Hf2GaAl6 (space group C2/m) was studied in r2SCAN meta-GGA, where its V/N equals 17.2 Å³/atom.
Measurements on C10H10O4S2 (P-1) find a volume of 10.29 Å³/atom (296 K, diffraction). C10H10O4S2 (space group P-1, triclinic) was studied in r2SCAN+rVV10, where its V/N equals 9.6 Å³/atom.